Calculated properties

[DFT-PBE] trigonal ordered Mg0.5Zn0.5O in P3m1, (11-20) slab, slab thickness = 4.9 Å: surface energy γ = 1.1 J/m^2
[r²SCAN+D3(BJ)] monoclinic ZrSn2S3Se3 in Cm, 2D sheet, number of layers: 2 (remark: doubtful): VBM depth below vacuum = 6.1 eV
[DFT-HSE06] LaScYSbO6 in R3 (remark: doubtful: it includes the strain energy of another functional's geometry): ΔE_mix vs. R3 LaScY2O6 and R3 LaScSb2O6 = 107.9 meV/atom
[SevenNet-l3i5 (machine-learned potential)] monoclinic tungsten chromium silicide WCrSi4 in C2/m (remark: without LO-TO splitting): top zone-centre optical mode = 452 cm-1
[DFT-PBEsol] cubic ordered CdSe0.75S0.25 in Pm-3m, neutral Se_{S}, 32-atom supercell: near-Fermi-level density of states (DOS, window half-width ≈ 0.4 eV) = 0.141 states/eV per atom
[revPBE] tetragonal TiSiO4 in I4_1md, (110) slab, slab thickness = 6.6 Å: calculated band gap E_g = 2.0 eV
[DFT (LDA)] orthorhombic PdCoNi5AgIn4 in Pmm2 (remark: doubtful: it includes the strain energy of another functional's geometry): ΔE_mix vs. Pmm2 PdNi6AgIn4 and Pmm2 PdCo6AgIn4 = 4.040 meV/atom
[DFT-PBEsol] ZrGa3, (100) film, about 10 Å thick, with Si for the outermost Ga: mean NN distance = 2.679 Å, z_max − z_min of the atomic positions = 7.796 Å, d_NN between a substituted site and the rest of the film = 2.616 Å
[PET-OMat-S+D3(BJ) (machine-learned potential)] cubic BAs in F-43m: average volume per atom = 14 A^3/atom; vs lab value: volume = 13.63 Å³/atom (diffraction)
[DFT-PBEsol] Cd3SSe2 in Imm2, (010) surface, 12.7 Å film: surface energy γ = 0.3 J/m^2
[DFT-PBEsol] MoW3S8 in R3m, sheet, 2 layers (remark: doubtful): electron affinity = 4.0 eV
[PET-MAD-S 1.6 (machine-learned potential)] trigonal gallium aluminum antimonide GaAl2Sb3 in P3m1, (11-20) slab, slab thickness = 6.5 Å: surface energy γ = 0.6 J/m^2
[DFT-PBE] tetragonal MnCuInAl intermetallic in P4mm, (110) slab, slab thickness = 4.2 Å: total magnetic moment per atom = 0.9 Bohr magnetons per atom
[BLYP] Ta2O5 in Cmmm (remark: doubtful: it includes the strain energy of another functional's geometry): heat of formation = -3.1 eV atom⁻¹; vs lab value: Ta2O5 (phase not stated): formation enthalpy = -489 kcal/mol (298 K)
[DFT-PBEsol] trigonal Zr3CN2 in P-3m1, neutral V_{C}, 24-atom supercell, referenced to the pure elements: energy of formation = 1.7 eV
[rev-vdW-DF2] 3R-NbS2 in R3m, 2D sheet, number of layers: 5: electron work function = 6.3 eV
[DFT-HSE06] wurtzite CdS, (11-20) slab, slab thickness = 8.4 Å: VBM depth below vacuum = 6.8 eV; vs lab value: CdS (P63mc): ionisation energy = 7.21 eV
[DFT (LDA)] hafnon (HfSiO4): lattice parameter a = 6.513 Å, length of lattice vector c = 5.928 Å, ρ = 7.146 g/cm³, mean NN distance = 1.701 Å, mean interatomic distance between silicon and its 4 nearest neighbouring atoms = 1.623 Å; vs lab value: a = 6.572, c = 5.963 Å (zircon-type tetragonal, earlier structure determination), density = 7 g/cm³ (tetragonal, 298 K)
[PBEsol+D3] rhombohedral ordered In0.5Ga0.5S in R3m, 2D sheet, number of layers: 2: calculated E_g (direct) = 1.584 eV
[DFT-PBEsol] rhombohedral GeP3 in R-3m, neutral V_{Ge}, 32-atom supercell: mean radial displacement of the defect's first coordination shell (positive outward) = 0.065 Å, largest displacement of a host atom = 0.096 Å
[DFT-PBE] monoclinic ordered Hf0.25Ti0.75O2 in Pm, N_{O} (site 5 of 8), sublattice concentration 1/16: cell spin magnetic moment = 1 μB, highest spin moment of any atom = 0.785 μB
[PET-OMat-S (machine-learned potential)] triclinic W12TaMo intermetallic in P-1: compression modulus = 284 GPa
[DFT-HSE06] hexagonal ordered HgS0.5Se0.5 in P6_3mc, (10-10) slab, slab thickness = 3.8 Å: VBM depth below vacuum = 5.9 eV
[DFT-PBE] rhombohedral ordered KBa1.5Ca1.5 in R3m: calculated band gap E_g = 0.0 eV